* In4N3P (P3m1, trigonal), neutral N-site vacancy (site 2 of 3), supercell size: 32 atoms, reference: pure elements: r2SCAN+SOC (remark: doubtful: it includes the strain energy of another functional's geometry) energy of formation 1.6 eV
* FeIr3Ga2 (P4/mmm, tetragonal), (101) surface plane, thickness t = 8.5 Å: optB88-vdW net magnetization 0.6 μ_B/atom
* V2RuIrRh8 (C2/m, monoclinic): r2SCAN crystallographic density Dx 12.41 g/cm^3, mean nearest-neighbour (NN) spacing 2.636 angstrom, lattice parameter along the a axis 7.573 angstrom, b 7.583 angstrom, unit-cell parameter c 5.984 angstrom, conventional-cell β 108.5 °
* ThCr2Si2-type TbFe2Ge2: r2SCAN+SOC net magnetization 2.1 μ_B/atom [measured: saturation moment per atom 1.7 μB (in a saturating field, along c, 2 K, SQUID magnetisation at 70 kOe)]
* SrCaHgP2 (Cmc2_1, orthorhombic), Sr-site Ba, 1-in-6 replacement: r2SCAN lattice parameter along the a axis 4.273 angstrom, b 16.94 angstrom, unit-cell parameter c 6.946 angstrom, mean distance between the dopant and its 5 nearest neighbours 3.207 angstrom, volume change per atom 1.139 %
* MnFe2Ge (Fm-3m, cubic), (110) surface plane, thickness t = 6.0 Å: HSE06 density of electronic states g(E) within roughly 0.2 eV on either side of the Fermi level 0.247 states/eV per atom, spin polarisation near the Fermi level 2.73 %, maximum spin magnetic moment on a single atom 3.846 μB
* KPdH (Cmcm, orthorhombic): optB88-vdW calculated maximum gap around the Fermi energy 0.898 eV, calculated HOMO-LUMO energy gap ΔEHL 0.898 eV
* Ta5Mo3 (P4/mmm): EAM (force field) mean atomic volume 17 Å³/atom